Formula, Symmetry, Case, Theory, Cell volume per atom [Å³ per atom], measured
HfV2SiC4, "P3m1, No. 156", under 4 GPa, PBEsol, 11.6, -
Ba3Ag3AuIn2, Cm, +1% biaxial strain in the (100) plane, PBEsol, 28.9, -
triberyllium dinitride (Be3N2), "P63/mmc, No. 194", -, r²SCAN, 6.8, Be3N2 (Ia-3): volume = 6.75 Å³/atom (diffraction)
C16H10HgN4S4, "C2, No. 5", under 2 GPa, rVV10, 11.0, "C16H10HgN4S4 (C2) at ambient pressure: volume = 12.51 Å³/atom (105 K, diffraction)"